DFT results

Compound	Space group	Case	Method	Remark	Result	experiment
monoclinic C7H7NO2S4	#14	-	PBEsol+D3(BJ)	-	calculated lowest direct bandgap 1.339 eV	-
tetragonal Ga4Ir8LiMgZn2	#139	-	DFT-r2SCAN	-	V/N 13.6 Å^3/atom	-
hexagonal Co6FeV	#187	-	PBEsol+SOC	doubtful	net magnetization 0.96 μB/atom	-
Ta4InSnC2	P-6m2	-	PET-OMAD-S (machine-learned potential)	-	bulk elastic modulus 172 GPa	-
tetragonal YOF	P4/nmm	-	DFT-HSE06	-	calculated VBM–CBM gap 6.70 eV	YOF (R-3m): band gap = 7.2 eV (powder)
tetragonal AuLiMn	#107	moments aligned in the same direction	N12	-	density of electronic states g(E) within roughly 0.4 eV on either side of the Fermi level 0.554 states/eV per atom; near-EF spin polarization -49.39 %; maximum local spin moment 3.708 μB	-
trigonal As2MgO6	#162	-	DFT-r2SCAN	-	calculated lowest direct bandgap 4.084 eV	-
trigonal Al3Pt2	#164	-1% [11-20] uniaxial strain	DFT-r2SCAN	-	V/N 15.9 Å^3/atom	-
rhombohedral F6NiSb	#148	at 3 GPa	DFT-PBEsol	-	density of electronic states g(E) within roughly 0.2 eV on either side of the Fermi level 0.315 states/eV per atom; near-EF spin polarization -71.05 %; maximum local spin moment 1.486 μB	-
orthorhombic AsB4NP2	#25	-	r²SCAN+SOC	-	V/N 10.6 Å^3/atom	-
cubic AlCu	#221	-	DFT-PBEsol	-	V/N 13.0 Å^3/atom	AlCu (C2/m): volume = 14.03 Å³/atom (diffraction)
monoclinic Li2S4ScY	#10	-	DFT (LDA)	-	ΔEf -1.96 eV/atom	-